Computed values

Q: What does r2SCAN give for M'-LuTaO4 in P2/c?
A: The lattice parameter along the a axis is 5.068 angstrom, the b-axis length is 5.423 angstrom, the lattice constant c is 5.251 angstrom, the theoretical density is 9.719 g/cc, the mean nearest-neighbour distance is 1.972 angstrom and the lattice angle β of the conventional cell is 96.13 °.
Measurements on it find a = 5.237, b = 5.424, c = 5.058 Å (M'-type fergusonite, P2/a, ceramic, P2/a setting, powder XRD, on the paper's own axes). Measurements on LuTaO4 (phase not stated) find a density of 9.75 g/cm³.

Q: What does optB86b-vdW give for HfCoSi in R-3m (in the unit cell of VCoSi)?
A: The electronic density of states near the Fermi level (within about 0.2 eV) is 0.401 states/eV per atom.

Task: estimate the r2SCAN+D3(BJ) result for Hf2TiS6 in C2/m.
Answer: average volume per atom 21.2 Å³ per atom

Task: estimate the PBEsol result for Ti6ZnSn in P4/mmm.
Answer: average volume per atom 16.4 Å³ per atom